Computed values

Task: estimate the CHGNet 0.3.0 (machine-learned potential) result for Au₂LaSi₂ (space group I4/mmm).
Answer: V/N 19.9 A^3/atom
In the lab, it shows a volume of 19.15 Å³/atom (diffraction).

Q: What does LDA give for Sr2ZrRuO6 (space group P4/mmm) (remark: doubtful)?
A: The V/N is 12.6 A^3/atom.

Q: What does GGA-PBE give for GeIr₂Pd₂Si (space group P3m1) (biaxial ε_∥ = +1.5%, (101̄0) plane)?
A: The V/N is 15.4 A^3/atom.

Task: estimate the vdW-DF-C09 result for MgZn2O3 (space group P3m1).
Answer: V/N 11.9 A^3/atom